Computed values

[SevenNet-l3i5 (machine-learned potential)] InScN2 (R-3m, #166): elastic stiffness constant C44 = 67.49 GPa, νH = 0.298, longitudinal acoustic velocity (polycrystalline average) = 6.681 km s⁻¹, polycrystalline transverse sound velocity = 3.586 km s⁻¹, elastic Debye temperature θD = 515.9 K
[PET-OMat-S (machine-learned potential)] Fe3PdIr3 (R3, #146): elastic stiffness constant C44 = 78.48 GPa, νH = 0.296, longitudinal acoustic velocity (polycrystalline average) = 4.588 km s⁻¹, polycrystalline transverse sound velocity = 2.471 km s⁻¹, elastic Debye temperature θD = 344.0 K
[MACE-MPA-0 (machine-learned potential)] Co3Pt2Ni3 (P4mm): elastic stiffness constant C44 = 134.3 GPa
[PET-OMAD-S (machine-learned potential)] chalcopyrite ZnSiAs2: elastic stiffness constant C44 = 57.77 GPa, νH = 0.245, longitudinal acoustic velocity (polycrystalline average) = 5.235 km s⁻¹, polycrystalline transverse sound velocity = 3.042 km s⁻¹, elastic Debye temperature θD = 362.0 K [experimental value: Debye temperature 347 K (calorimetric, specific heat)]
[PBE+D3(BJ)] trigonal Te (remark: doubtful): elastic stiffness constant C44 = 47.50 GPa, νH = 0.232 [experimental value: C44 31 GPa, Poisson's ratio 0.33 (hexagonal)]
[MACE-MPA-0 (machine-learned potential)] MoHfN2 (P-3m1, #164): elastic stiffness constant C44 = 126.9 GPa, νH = 0.306, longitudinal acoustic velocity (polycrystalline average) = 6.099 km s⁻¹, polycrystalline transverse sound velocity = 3.226 km s⁻¹, elastic Debye temperature θD = 478.8 K
[MACE-MPA-0 (machine-learned potential)] HfTiMoN3 (I4mm): elastic stiffness constant C44 = 77.46 GPa, νH = 0.323, longitudinal acoustic velocity (polycrystalline average) = 6.677 km s⁻¹, polycrystalline transverse sound velocity = 3.415 km s⁻¹, elastic Debye temperature θD = 516.6 K
[MACE-MPA-0 (machine-learned potential)] La2MnCoSi2 (P-4m2): elastic stiffness constant C44 = 19.45 GPa, νH = 0.229, longitudinal acoustic velocity (polycrystalline average) = 3.595 km s⁻¹, polycrystalline transverse sound velocity = 2.131 km s⁻¹, elastic Debye temperature θD = 256.6 K